According to HSE06 hybrid DFT, Ti2VBi (space group P4/mmm) (remark: without LO-TO splitting) has an ω_max(Γ) of 276 cm^-1. At the MS-B86bl level, zinc-blende copper monoxide (-1.2% strain applied along the [110] axis) shows a volume per atom of 11.4 Å³/atom. In the lab, unstrained CuO (C2/c) shows a volume of 10.13 Å³/atom (diffraction). According to HISS, the cesium barium fluoride CsBa2F5 (space group I4/mmm, tetragonal) has a calculated band gap E_g of 8.85 eV. According to r2SCAN meta-GGA, the hafnium zirconium nickel boride HfZrNi4B4 (space group Cmmm, orthorhombic) has a softest optical mode frequency at q = 0 (negative if unstable) of 146.2 cm^-1. At the vdW-DF2 level, the hafnium oxide Hf2O (space group P-3m1, trigonal) shows a density of electronic states g(E) within roughly 0.2 eV on either side of the Fermi level of 0.239 states/eV per atom and an average v_F of 6.047 10⁵ m/s. At the TM level, Y2InAlS6 (space group R3) shows a formation energy from the elements of -1.50 eV atom⁻¹. According to SCAN0, Al2B3N5 (space group R3m, rhombohedral) has a calculated lowest direct bandgap of 6.335 eV. At the HSE06 hybrid DFT level, distrontium copper trioxide (space group Immm, orthorhombic) (-1% strain applied along the [001] axis) shows a calculated band gap E_g of 0.00 eV. As measured, unstrained Sr2CuO3 (single-chain cuprate, Immm) has a band gap of 1.5 eV. According to HSE06 hybrid DFT, AlBNAs (space group R3m, rhombohedral) ((11-20)-plane biaxial strain: -1%) has a calculated band gap E_g of 0.95 eV. According to GGA-PBEsol, PbLi2GeS4 (space group I-42m, tetragonal) (+1.2% strain applied along the [001] axis) has a softest optical mode frequency at q = 0 (negative if unstable) of 38.53 cm^-1, a mean clamped-ion dielectric constant of 7.856, a long-wavelength refractive index n_∞ averaged over polarisation directions of 2.803 and a Δn (n_e − n_o) of 0.019. According to GGA-PBEsol, AlIn3N3Sb (space group Cm, monoclinic) has a volume per atom of 17.5 Å³/atom. At the r2SCAN meta-GGA level, the magnesium mercury zinc telluride MgHg2ZnTe4 (space group P3m1, trigonal) (remark: without LO-TO splitting) shows an ω_max(Γ) of 262 cm^-1.